Simulation summary

Formula; Space group; measured; Functional; Result
La2ScIr4Sb3; #115; -; r²SCAN; "plasma frequency 2.32 eV; rms Fermi velocity 2.89 ×10⁵ m/s; resistivity times mean free path 29.2 ×10⁻¹⁶ Ω m²; lowest plasma frequency 2.26 eV; highest plasma frequency 2.35 eV; resistivity times mean free path along best axis 29.1 ×10⁻¹⁶ Ω m²"
Sr2Rh; Fm-3m; -; r²SCAN; energy of formation -0.11 eV per atom
MnFeAl2; Pmm2; -; r²SCAN; volume 13.3 Å³ per atom
CdPaCl6; #148; -; HSE; calculated band gap 2.99 eV
ZnAl7; #225; -; r²SCAN; states at the Fermi level 0.28 per eV per atom
C13H8AgF3N2O3S2; P-1; -; r2SCAN+rVV10; energy of formation -0.36 eV per atom
Sc2ZrZn9; #166; -; r²SCAN; net moment 0.00 μB per atom
GaIBr; #1; -; HSE; calculated band gap 2.81 eV
Cr2N; Pbcn; -; r²SCAN; "elastic constant (C44) 112 GPa; elastic constant (C55) 176 GPa; elastic constant (C66) 117 GPa"
ErSc2In3Se6; #12; -; r2SCAN+rVV10 shifted to the HSE06 gap; "refractive index at long wavelengths 3.12; electronic permittivity 9.72; refractive index at 589 nm 3.80; birefringence at long wavelengths 0.262; birefringence at 589 nm 0.575; onset of direct absorption at 1 per μm 1.75 eV"
Fe3(SO4)4·2H2O; #14; -; r2SCAN+U; "shear modulus 38.6 GPa; Young's modulus 94.3 GPa; Poisson ratio 0.22; density 3.14 g/cm³; hydrostatic bulk modulus 54.2 GPa; universal anisotropy index 0.27"
La2IrCl; #166; -; r2SCAN+rVV10; "absorption of a small sphere in water (400 to 700 nm) 11 μm²/μm³; absorption of a small sphere in water (700 to 1350 nm) 11 μm²/μm³"
Ba2AuZnGe2; #187; -; r²SCAN; energy of formation -0.66 eV per atom
Ag7Te; #225; -; r²SCAN; states at Fermi level with spin-orbit coupling 0.26 per eV per atom
CsTlRhF6; #149; -; r²SCAN; distance to the next valence band of its spin 0.00 eV
Hf2TiNbO; #123; -; r²SCAN; "unscreened plasma energy of free electrons 4.41 eV; lowest plasmon 9.36 eV; plasmonic quality −ε1/ε2 at 633 nm 0.24; sunlight absorbed by an opaque piece 40 %; daylight through a 10 nm film 24 %; width of hyperbolic range 0.00 eV"
Co2Si3P; #115; -; r²SCAN; resistivity times mean free path along worst axis 14.4 ×10⁻¹⁶ Ω m²
Pd2TiAl; #123; -; r²SCAN; "electrons per atom (filled shells, Pd 4d) 9.3; band centre from the Fermi level (filled shells, Pd 4d) -4.06 eV; electrons per atom (filled shells, Ti 3d) 2.8; band centre from the Fermi level (filled shells, Ti 3d) -1.76 eV; electrons per atom (filled shells, Al 3p) 2.3; band centre from the Fermi level (filled shells, Al 3p) -4.30 eV"
Mg5Ga; #65; -; r²SCAN; "width of hyperbolic range 0.00 eV; mean interband ε2 from 800 to 2500 nm 61"
CBr3F; #62; -; r2SCAN+rVV10; "electron density of states mass 6.9 m_e; effective density of conduction states at 300 K 4.5e+20 per cm³; distance to the next conduction band 0.00 eV; hole mass 3.6 m_e; hole density of states mass 7.1 m_e; effective density of valence states at 300 K 4.7e+20 per cm³"
LiAgSn2Cl6; #146; -; r2SCAN+rVV10; energy of formation -1.26 eV per atom
RbInCr2O8; #12; -; r²SCAN; "electron mass (along b) 1.9 m_e; electron mass (along a) 2.7 m_e; electron mass (normal to the ab plane) 42 m_e"
BaGaNbO5; #15; -; r²SCAN; volume 14.5 Å³ per atom
Ta3MoS6; #182; -; r²SCAN; bulk modulus 117 GPa
Fe2Ni9Al; P4/mmm; -; r²SCAN; "mean Bader charge (Fe) 0.53 e; mean Bader charge (Ni) -0.34 e; mean Bader charge (Al) 2.03 e"
DyMoO4Br; #2; -; r²SCAN; "mean Bader charge (Dy) 2.25 e; mean Bader charge (Mo) 2.77 e; mean Bader charge (O) -1.08 e; mean Bader charge (Br) -0.70 e"
FeVO4; #82; -; r2SCAN+U; distance to the next valence band of its spin 0.00 eV
C18H30CoN8O10; P-1; -; r2SCAN+rVV10 shifted to the HSE06 gap; "refractive index at long wavelengths 1.71; electronic permittivity 2.91; refractive index at 589 nm 1.75; birefringence at long wavelengths 0.410; birefringence at 589 nm 0.471; Abbe number 23"
BeS; #164; BeS (F-43m): bulk modulus = 105 GPa; r2SCAN+rVV10; "gap slope with pressure -121 meV/GPa; calculated gap slope with log volume 3.47 eV; calculated least direct gap slope with log volume 0.96 eV; hydrostatic bulk modulus 28.7 GPa"
HfCo2Ga5; #139; -; r²SCAN; "mean Bader charge (Hf) 1.34 e; mean Bader charge (Co) -0.37 e; mean Bader charge (Ga) -0.12 e"
NbV2Rh; #40; -; r²SCAN; "reflectance (450 nm) 62 %; reflectance (550 nm) 69 %; reflectance (633 nm) 70 %; reflectance (650 nm) 69 %"
AgMg5Se6; #12; -; r²SCAN; "plasma frequency 1.68 eV; rms Fermi velocity 2.19 ×10⁵ m/s; resistivity times mean free path 43.3 ×10⁻¹⁶ Ω m²; lowest plasma frequency 1.12 eV; highest plasma frequency 2.18 eV; resistivity times mean free path along best axis 30.3 ×10⁻¹⁶ Ω m²"